First-principles data

Calculations on Ba3ZrTi2O9 in P4mm (+2.25% biaxial strain in the (001) plane) with HSE06 yield a calculated band gap of 3.05 eV.
Calculations on BaSrZr2O6 in Fm-3m with PBE yield a mean atomic volume of 14.9 Å³/atom.
Calculations on Zn2GeSiN4 in P21 (+3% biaxial strain in the (001) plane) with HSE06@PBE yield a calculated smallest direct gap of 3.654 eV.
Calculations on Ti12BCSi4 in P-62m (-1.6% biaxial strain in the (0001) plane) with PBE yield a lattice strain Δd/d_0 of the (0001) planes of 1.241 %.
Calculations on WMo3SeTe7 in P3m1 (-1.5% biaxial strain in the (0001) plane) with PBE0@PBE yield a calculated band gap of 1.68 eV.
With LDA, we obtain for PbOS in P4/nmm a mean atomic volume of 16.6 Å³/atom.
Calculations on Ga3AlP3Sb in Pmm2 with r2SCAN yield a density ρ of 4.206 g/cm3, a nearest-neighbor distance averaged over all atoms of 2.414 Å, a lattice constant a of 3.981 Å, a b lattice parameter of 3.983 Å, a unit-cell edge length c of 11.23 Å and an average nearest-neighbor distance at the 4-coordinate P site of 2.391 Å.
With r2SCAN, we obtain for Pb2F2ClBr in P4mm (+1.5% uniaxial strain along [100]) a ⟨ε_∞⟩ of 4.440 and a zero-frequency electronic refractive index (directional average) of 2.107.
Calculations on Zr3N in R-3c (-2.25% biaxial strain in the (0001) plane) with r2SCAN yield a mean atomic volume of 17.8 Å³/atom.
With r2SCAN, we obtain for In2PSb in P4/mmm an electronic density of states near the Fermi level (within about 0.2 eV) of 0.552 states/eV per atom and a mean carrier speed at the Fermi energy of 7.355 10⁵ m/s.
Calculations on CaMg2As2 in P-3m1 with r2SCAN yield a density ρ of 3.401 g/cm3, a nearest-neighbor distance averaged over all atoms of 2.728 Å, a lattice constant a of 4.345 Å, a unit-cell edge length c of 7.122 Å and an average nearest-neighbor distance at the 7-coordinate As site of 2.841 Å. Experiment gives it a density of 3.4 g/cm³ (Al2CaSi2 type, X-ray density) and a = 4.34, c = 7.13 Å (CaAl2Si2 type, trigonal, literature diffraction).
With HSE06@PBE, we obtain for HfZrSe4 in P-3m1 (+0.75% biaxial strain in the (0001) plane) a calculated band gap of 0.95 eV.
With r2SCAN, we obtain for B4N3Sb in Cm a mean atomic volume of 10.9 Å³/atom.
Calculations on Mg4ZnCdO6 in Pm with PBE yield a calculated band gap of 2.52 eV.
With PBEsol, we obtain for Y2HfNb in Pmm2 a lattice constant a of 3.236 Å, a b lattice parameter of 5.077 Å, a unit-cell edge length c of 5.881 Å, a density ρ of 7.721 g/cm3 and a nearest-neighbor distance averaged over all atoms of 3.028 Å.
With PET-OMat-S (machine-learned potential), we obtain for La2VAlO6 in P4/mmm a lowest zone-centre optic mode frequency (negative when imaginary) of 35.45 1/cm.